Benchmark for 6H-CsFeF3

### Net moment
| source | value | notes |
|---|---|---|
| PBE+U | 0.533 μB/atom | calculated |
| r²SCAN | 0.535 μB/atom | calculated |
| lab | 0.28 μB | saturation moment per atom, 6H |
| lab | 0.262 μB | saturation moment per atom, 6H hexagonal perovskite, 4.2 K |

### Volume
| source | value | notes |
|---|---|---|
| PBE+U | 17.01 Å³/atom | calculated |
| lab | 16.31 Å³/atom | diffraction |

### Lattice constant c
| source | value | notes |
|---|---|---|
| PBE+U | 14.82 Å | calculated |
| lab | 14.885 Å | hexagonal, 298 K, X-ray powder diffraction |

### Lattice constant a
| source | value | notes |
|---|---|---|
| PBE+U | 6.304 Å | calculated |
| lab | 6.164 Å | hexagonal BaTiO3 type, X-ray diffraction |
| lab | 6.158 Å | hexagonal, 298 K, X-ray powder diffraction |